DFT results

We ran PBEsol+D3(BJ) on InS (indium(II) sulfide) (space group No. 12) and found that its computed smallest direct gap is 1.329 eV. In experiments on InS (β, orthorhombic), the smallest direct gap is 2.58 eV.
We ran rev-vdW-DF2 on ordered W$_{0.5}$Mo$_{0.5}$O$_3$ (space group No. 6) and found that its computed smallest direct gap is 2.297 eV.
When the (110) B1 lead sulphide surface (16.7 Å film) is calculated with HSE06@PBE, the computed smallest direct gap is 1.357 eV. Measurements on bulk PbS (rocksalt, Fm-3m) find a smallest direct gap of 0.41 eV (300 K, direct).
We ran HSE06@PBE on a 2D form of B$_4$N$_3$P (space group No. 166) (3 layers) and found that its computed smallest direct gap is 4.185 eV.
We ran PBE on the (001) scheelite-type calcium molybdenum oxide surface (5.7 Å film) and found that its computed smallest direct gap is 3.548 eV. As measured, bulk CaMoO4 (I41/a) has a band gap of 3.87 eV (powder, optical band gap).
When the (110) surface of ZnSe (zinc(II) selenide) (10.0 Å film) is calculated with HSE06@PBE, the computed smallest direct gap is 2.765 eV. Experimentally, bulk ZnSe (F-43m) has a band gap of 2.69 eV (bulk, UV-Vis absorption).
We ran PBEsol on ScTaO$_4$ (scandium orthotantalate) (space group No. 109) and found that its computed smallest direct gap is 3.535 eV.
We ran HSE06 on anatase HfO2 (space group I41/amd) and found that its computed smallest direct gap is 6.249 eV. Experiment gives HfO2 (phase not stated) a smallest direct gap of 5.9 eV.
When the (110) ordered Sc$_{0.5}$Al$_{0.5}$N surface (space group No. 123) (6.5 Å film) is calculated with PBEsol, the computed smallest direct gap is 1.198 eV.
When a 2D form of InSbSeTe$_2$ (space group No. 160) (1 layer) is calculated with HSE03, the computed smallest direct gap is 0.981 eV.
We ran PBE0@PBE on a 2D form of GeS (germanium(II) sulfide) (space group No. 160) (1 layer) and found that its computed smallest direct gap is 4.203 eV. When bulk GeS (Pnma) is measured, the smallest direct gap is 1.6 eV (single crystal, room-temperature absorption).
We ran PBE0@PBE on beta-Ge3N4 (space group P63/m) and found that its computed smallest direct gap is 4.036 eV.